Simulation summary

## Mn3As2 [C2/m]
r2SCAN meta-GGA results
remark: the magnetic order is undecided
magnetic moment per atom: 0.00 μB per atom

## Li3Nd2(BO3)3 [P21/c]
r2SCAN meta-GGA results
crystal density: 4.61 g/cm^3
energy relative to competing phases: -1 meV per atom

## La3BiCu2O8 [P4mm]
r2SCAN meta-GGA results
magnetic moment per atom: 0.00 μB per atom

## Ba3SiO5 [I4/mcm]
G0W0 from r²SCAN, before the exciton results
theoretical Eg (G0W0, no excitonic correction): 5.73 eV

## Ca2HfO4 [Pbam]
HSE06 hybrid DFT results
theoretical band gap: 5.47 eV

## MgMoB4 [P6/mmm]
r²SCAN+rVV10 results
K0: 216 GPa

## YRu2RhB2 [Cmmm]
r2SCAN meta-GGA results
cell volume per atom: 13.1 Å³ per atom

## Li3Ir [Fm-3m]
r2SCAN meta-GGA results
theoretical band gap: 0.00 eV

## Pb2ZrS4 [Pbam], neutral vacancy on the S sublattice, S-rich
r²SCAN+rVV10 results
ΔEf: 2.79 eV

## Ba5Ir4VO18 [P1]
r2SCAN meta-GGA results
K0: 48 GPa

## LiNbO3-type LiReO3
r²SCAN+rVV10 results
ΔHf: -1.90 eV atom⁻¹

## W2CuAl5 [P-4m2]
DFT (PBEsol) results
shear modulus: 110 GPa
E-modulus: 271 GPa

## CsTm2Cu3Se5 [Cmcm]
r²SCAN+rVV10 results
cell volume per atom: 22.9 Å³ per atom
experiment: volume = 23.43 Å³/atom (diffraction)

## perovskite YRuO3, interstitial C atom
r2SCAN meta-GGA results
single-atom carbon binding energy in the host: -3.03 eV
volume occupied by a single inserted C atom: 9.8 Å³
total magnetic moment of the cell with one extra C atom relative to the pristine cell: 0.00 Bohr magnetons

## ZnBeSe2 [I-42d]
an optimally tuned hybrid (PBE-based, with a spin-orbit correction) results
theoretical band gap indirectness (E_dir − Eg) from the optimally tuned hybrid: 0.00 eV

## Nb5GaSb2 [I4/mcm], (111) surface plane
r2SCAN meta-GGA results
work function Φ: 4.07 eV

## Au8(AsO4)7(PO4) [C2]
HSE06 hybrid DFT results
magnetic moment per atom: 0.00 μB per atom

## ScRuSn [I4/mmm]
r2SCAN meta-GGA results
magnetic moment per atom: 0.00 μB per atom

## UHfZr2C4 [R3m]
r2SCAN meta-GGA results
crystal density: 9.90 g/cm^3
energy relative to competing phases: 14 meV per atom
cohesive energy of the solid: 7.54 eV atom⁻¹
electronic DOS g(EF): 0.38 per eV per atom

## Li2BaP2 [I4/mmm]
r2SCAN meta-GGA results
ε_elec from r2SCAN: 8.51

## SiBr2Cl [C2/m]
r²SCAN+rVV10, harmonic results
remark: relaxed again to a volume 9% smaller than its try's
r2SCAN wavenumber of the lowest Γ-point optical phonon (negative when imaginary): 23 cm^-1
highest q = 0 phonon frequency from the analytic part of the r2SCAN dynamical matrix: 589 cm^-1
lowest phonon frequency at cell-doubling wave vectors from r2SCAN (negative values denote imaginary modes): 20 cm^-1
r2SCAN most negative phonon frequency (0 if no imaginary modes): 0 cm^-1
highest r2SCAN phonon frequency: 591 cm^-1
average phonon frequency ⟨ω⟩ calculated with r2SCAN: 195 cm^-1

## MgCd2Se2S [Cmc21]
HSE06 hybrid DFT results
theoretical Eg^dir: 2.46 eV
theoretical energy gap including spin-orbit interaction: 2.37 eV

## CaLa2Bi2 [P4/mbm]
r2SCAN meta-GGA results
crystal density: 7.12 g/cm^3
energy relative to competing phases: 9 meV per atom
cohesive energy of the solid: 3.98 eV atom⁻¹
electronic DOS g(EF): 0.29 per eV per atom

## Rb4HgSe3 [Cc]
DD-RSH-CAM with spin-orbit coupling results
theoretical excess of the smallest direct bandgap over the fundamental bandgap at the DD-RSH-CAM level: 0.00 eV